Computed values

We ran rVV10 on Sn2HfSiO6 in No. 146 and found that its calculated widest gap near the Fermi level is 2.070 eV and its calculated gap between filled and empty levels is 2.070 eV. We ran HSE06+D3(BJ) on RbVOBr4 in No. 5 (remark: doubtful) and found that its calculated widest gap near the Fermi level is 1.945 eV. We ran DFT-HSE06 on the neutral Al vacancy (site 2 of 2) in montebrasite (LiHAlPO5) (36-atom cell) (remark: doubtful: the run may have ended in a false, metastable or unconverged electronic or spin state) and found that its calculated widest gap near the Fermi level is 5.803 eV and its calculated gap between filled and empty levels is 0.000 eV. We ran DFT-HSE06 on Cu2ZnSiS3Se in No. 8 and found that its calculated widest gap near the Fermi level is 2.303 eV and its calculated gap between filled and empty levels is 2.303 eV. We ran DFT-HSE06 on N substituting for O (4-fold site) in BaTiAs2O8 in P-3 (1 in 24) (remark: doubtful) and found that its calculated widest gap near the Fermi level is 1.917 eV. We ran DFT-HSE06 on MgAg2InF7 in Imma and found that its calculated widest gap near the Fermi level is 3.438 eV and its calculated gap between filled and empty levels is 3.438 eV. When TaIrCoAl in R3m is calculated with DFT-HSE06, the calculated widest gap near the Fermi level is 1.066 eV, the calculated gap between filled and empty levels is 1.066 eV and the largest spin moment on one atom is 1.823 μB. We ran PBE0-1/3 on Mn on the In site in indium(III) arsenide (InAs) (25% Mn) and found that its calculated widest gap near the Fermi level is 0.675 eV, its calculated gap between filled and empty levels is 0.000 eV, its net spin moment of the cell is 4 μB and its largest spin moment on one atom is 4.318 μB. As measured, undoped InAs (zincblende, F-43m) has a band gap of 0.35 eV (300 K). We ran CAM-B3LYP+SOC on a neutral S vacancy (4-fold site) in Pb4S3Te in Cm (32-atom cell) (remark: doubtful: the k-points may have missed a band edge, or a crossing of bands) and found that its calculated widest gap near the Fermi level is 1.550 eV and its calculated gap between filled and empty levels is 1.550 eV. We ran BLYP on La2YAlO6 in No. 148 and found that its calculated widest gap near the Fermi level is 4.356 eV and its calculated gap between filled and empty levels is 4.356 eV. When Pb on the Ca site in calcium tungsten oxide (CaWO4) in No. 88 (25% Pb) is calculated with DFT-HSE06, the calculated widest gap near the Fermi level is 5.049 eV and the calculated gap between filled and empty levels is 5.049 eV. When Fe on the Ta site (site 1 of 2) in beta-bismuth tantalate (1 in 4) is calculated with DFT-HSE06, the calculated widest gap near the Fermi level is 1.565 eV, the calculated gap between filled and empty levels is 1.565 eV, the net spin moment of the cell is 3 μB and the largest spin moment on one atom is 2.575 μB. Measurements on undoped BiTaO4 (P-1) find a band gap of 2.77 eV (powder, UV-visible diffuse reflectance).